Simulation summary

- V₃Pd₂Pt (P4/mmm, #123): PBEsol elastic stiffness constant C44 150.9 GPa, Voigt-Reuss-Hill Poisson ratio ν_VRH 0.279, longitudinal wave speed cL in a polycrystal 5.947 km s⁻¹, shear sound speed (polycrystalline) 3.293 km s⁻¹, Debye temperature (elastic) 456.8 K
- wurtzite HgTe (P63mc): PET-MAD-S 1.6 (machine-learned potential) elastic stiffness constant C44 11.24 GPa, Voigt-Reuss-Hill Poisson ratio ν_VRH 0.342, longitudinal wave speed cL in a polycrystal 2.749 km s⁻¹, shear sound speed (polycrystalline) 1.348 km s⁻¹, Debye temperature (elastic) 137.1 K [experiment: HgTe (F-43m): Poisson's ratio 0.344 (isotropic average of measured elastic constants), longitudinal speed of sound 2.76 km/s (298 K), Debye temperature 147 K]
- UPtSb (P63/mmc): r2SCAN (remark: doubtful) elastic stiffness constant C44 51.05 GPa, Voigt-Reuss-Hill Poisson ratio ν_VRH 0.418
- Fr₃RbK₂Bi₂ (P3m1, #156): PET-MAD-S 1.6 (machine-learned potential) elastic stiffness constant C44 5.74 GPa, Voigt-Reuss-Hill Poisson ratio ν_VRH 0.280, longitudinal wave speed cL in a polycrystal 1.872 km s⁻¹, shear sound speed (polycrystalline) 1.035 km s⁻¹, Debye temperature (elastic) 91.47 K
- Hf2Cu2GaSiAs2 (P-4m2): PET-OMat-S (machine-learned potential) elastic stiffness constant C44 65.47 GPa, Voigt-Reuss-Hill Poisson ratio ν_VRH 0.286, longitudinal wave speed cL in a polycrystal 4.616 km s⁻¹, shear sound speed (polycrystalline) 2.528 km s⁻¹, Debye temperature (elastic) 331.1 K
- SrAlB₂O₆ (R-3, #148): MACE-MPA-0 (machine-learned potential) elastic stiffness constant C44 26.25 GPa, Voigt-Reuss-Hill Poisson ratio ν_VRH 0.331, longitudinal wave speed cL in a polycrystal 6.591 km s⁻¹, shear sound speed (polycrystalline) 3.314 km s⁻¹, Debye temperature (elastic) 490.7 K
- Ca₄CdPb₂ (R-3m, #166): N12 elastic stiffness constant C44 14.00 GPa, Voigt-Reuss-Hill Poisson ratio ν_VRH 0.249, longitudinal wave speed cL in a polycrystal 3.241 km s⁻¹, shear sound speed (polycrystalline) 1.874 km s⁻¹, Debye temperature (elastic) 195.8 K
- Ga₂TeS (R3m, #160): PET-MAD-S 1.6+D3(BJ) (machine-learned potential) elastic stiffness constant C44 10.59 GPa, Voigt-Reuss-Hill Poisson ratio ν_VRH 0.251
- Sc3O (P6322): MACE-MPA-0 (machine-learned potential) elastic stiffness constant C44 53.36 GPa, Voigt-Reuss-Hill Poisson ratio ν_VRH 0.265, longitudinal wave speed cL in a polycrystal 6.939 km s⁻¹, shear sound speed (polycrystalline) 3.921 km s⁻¹, Debye temperature (elastic) 497.6 K
- MoSeTe (P3m1, #156): r²SCAN+rVV10 elastic stiffness constant C44 9.05 GPa, Voigt-Reuss-Hill Poisson ratio ν_VRH 0.248
- Ru₂CoNiAl₄ (P4mm, #99): MACE-MPA-0 (machine-learned potential) elastic stiffness constant C44 112.2 GPa, Voigt-Reuss-Hill Poisson ratio ν_VRH 0.257, longitudinal wave speed cL in a polycrystal 6.834 km s⁻¹, shear sound speed (polycrystalline) 3.911 km s⁻¹, Debye temperature (elastic) 553.7 K
- Hf₄Ta₄TeSe₃ (I4mm, #107): rVV10 elastic stiffness constant C44 24.63 GPa, Voigt-Reuss-Hill Poisson ratio ν_VRH 0.228, longitudinal wave speed cL in a polycrystal 3.143 km s⁻¹, shear sound speed (polycrystalline) 1.865 km s⁻¹, Debye temperature (elastic) 220.6 K
- Ga₃Al₅As₃Sb₅ (R3m, #160): PET-OMat-S (machine-learned potential) elastic stiffness constant C44 27.80 GPa, Voigt-Reuss-Hill Poisson ratio ν_VRH 0.250, estimated Vickers hardness (empirical correlation) 4.679 GPa, longitudinal wave speed cL in a polycrystal 4.588 km s⁻¹, shear sound speed (polycrystalline) 2.648 km s⁻¹, Debye temperature (elastic) 289.4 K
- Mg4P2BrCl (I-4): MACE-MPA-0 (machine-learned potential) elastic stiffness constant C44 11.94 GPa, Voigt-Reuss-Hill Poisson ratio ν_VRH 0.390
- SrCoF₆ (R-3m, #166): PET-OMat-S (machine-learned potential) elastic stiffness constant C44 19.90 GPa, Voigt-Reuss-Hill Poisson ratio ν_VRH 0.361, longitudinal wave speed cL in a polycrystal 4.098 km s⁻¹, shear sound speed (polycrystalline) 1.913 km s⁻¹, Debye temperature (elastic) 274.2 K
- K₃SeF (Pm-3m, #221): r2SCAN elastic stiffness constant C44 12.34 GPa, Voigt-Reuss-Hill Poisson ratio ν_VRH 0.242, longitudinal wave speed cL in a polycrystal 4.223 km s⁻¹, shear sound speed (polycrystalline) 2.464 km s⁻¹, Debye temperature (elastic) 273.0 K